| compound | space group | case | measured | functional | average volume per atom [Å³/atom] |
|---|---|---|---|---|---|
| SrCaBr2 | R-3m | +1.5% uniaxial strain along [1-100] | - | r2SCAN meta-GGA | 40.7 |
| Ti2CuPd5 | I4/mmm, tetragonal | ε_biax = -1.2% in the (001) plane | - | r2SCAN meta-GGA | 14.4 |
| GeSi3 | P3m1 | +2.4% biaxial strain in the (0001) plane | - | Tersoff (force field) | 21.4 |
| TiRuCoP2 | I-4m2 | - | - | r2SCAN meta-GGA | 13.0 |
| Mg3Te2Se | Immm, orthorhombic | - | - | PBEsol+D3(BJ) | 22.8 |
| CdHg2Zn3S6 | P3m1, trigonal | - | - | PBEsol+U | 21.9 |
| Ba2Pb2P2O | I4/mmm, tetragonal | - | - | GAM | 29.8 |
| ZnGaAsS | R3m | - | - | GGA-PBEsol | 21.0 |
| Ga3AlP4 | R3m | -2.4% uniaxial strain along [0001] | - | r2SCAN meta-GGA | 20.0 |
| CaZnSi | Imma | - | - | HSE06 hybrid DFT | 19.0 |
| Cs2Al2As2S | C2/m, monoclinic | at p = 2 GPa | - | rMS-RPBEl | 29.2 |
| YRh2Sn | I4/mmm, tetragonal | - | - | PET-OMAD-S (machine-learned potential) | 17.6 |
| Ca2AuN | R3m, rhombohedral | - | Ca2AuN (Cmcm): volume 19.89 Å³/atom (diffraction) | mBEEF | 20.9 |
| KSrI3 | Cmcm, orthorhombic | at p = 2 GPa | - | r2SCAN meta-GGA | 39.9 |
| HfCuGa5 | P4/mmm, tetragonal | - | - | GGA-PBEsol | 16.4 |
| SiSeS | I2_12_12_1, orthorhombic | - | - | r2SCAN meta-GGA | 24.4 |
| β-gallium selenide | - | -1.5% [1-100] uniaxial strain | unstrained GaSe (P63/mmc): volume 24.24 Å³/atom (diffraction) | r²SCAN+D3(BJ) | 24.4 |
| TaAu | P4/nmm | - | - | GGA-PBEsol | 17.2 |
| SrZn5 | P6/mmm, hexagonal | - | SrZn5 (Pnma): volume 19.59 Å³/atom (diffraction) | HSE06 hybrid DFT | 19.1 |
| InSnP | F-43m, cubic | - | - | GGA-PBEsol | 26.3 |
| Cd5Se4Te | R3m, rhombohedral | - | - | r²SCAN-L | 30.4 |
| Hg4SeTe3 | Pmm2 | - | - | GGA-PBEsol | 33.0 |
| ZrRu2Sn | Fm-3m, cubic | ε_biax = +0.5% in the (001) plane | - | GGA-PBEsol | 16.5 |
| HfZrZnIn | I4/mmm, tetragonal | at p = 15 GPa | - | DFT-LDA | 16.8 |
| strontium uranate | R-3m, rhombohedral | - | - | N12 | 13.5 |
| TiIn | P2_1/m, monoclinic | - | - | MACE-MPA-0 (machine-learned potential) | 19.1 |
| Y2CS | P6_3/mmc, hexagonal | - | - | HSE06 hybrid DFT | 19.1 |
| Sc2AlN3 | C2/m | - | - | HSE06 hybrid DFT | 10.3 |
| tetrataenite (NiFe) | - | ε_biax = +1% in the (110) plane | unstrained NiFe (P4/mmm): volume 11.49 Å³/atom (diffraction) | DFT-LDA | 10.6 |
| Hg4S2SeTe | Amm2, orthorhombic | - | - | HSE06 hybrid DFT | 29.1 |
| NiPt5Fe2 | I4/mmm, tetragonal | ε_biax = -2.4% in the (001) plane | - | r²SCAN+rVV10 | 13.7 |
| Cd4Se3Te | Cm, monoclinic | - | - | HISS | 30.0 |